Calculated properties

crystal; symmetry; case; method; remark; heat of formation [eV per atom]; experiment
Ag₂CuAl; Pmm2; -; DFT-PBE; -; -0.05; -
In₅SbAs₄; I4̄m2; -; vdW-DF; -; -0.22; -
HfPtTe₄; P2/m; -; DFT (LDA); doubtful: it includes the strain energy of another functional's geometry; -0.46; -
Mo2Co; Fm-3m; -; SevenNet-0 (machine-learned potential); -; 0.51; -
InGaTe₃; R32; -; DFT-r2SCAN; -; -0.24; -
PbZnTe2; R-3m; -; MACE-MPA-0 (machine-learned potential); -; -0.29; -
In₆NAs₅; P3m1; -; DFT-PBE; -; -0.07; -
Co3Fe2O6; Pnnm; -; PBE+U; -; -1.26; -
Ge2SSe3; P3m1; -; DFT (LDA); -; -0.20; -
InGaAlAs₃; Cm; -; MACE-MPA-0 (machine-learned potential); -; -0.34; -
platinum silicide (PtSi); P2₁3; -; DFT-PBE; -; -0.47; PtSi (Pnma): formation enthalpy = -120 kJ/mol (298.15 K)
NbMoCN; P3m1; P3m1 site ordering, fraction of unlike pairs = 62%; DFT-PBEsol; doubtful: it includes the strain energy of another functional's geometry; -0.63; -
cristobalite-type boron arsenate; -; -; WC; -; -1.70; -
LuScSi2O7; C2; -; PW91; doubtful: it includes the strain energy of another functional's geometry; -3.18; -
Na₂H₂SbCl; Pm; -; PBE+SOC; doubtful: it includes the strain energy of another functional's geometry; -0.59; -
In₄Ga₃As₇; R3m; R3m site ordering, fraction of unlike pairs = 29%; WC; doubtful: it includes the strain energy of another functional's geometry; -0.24; -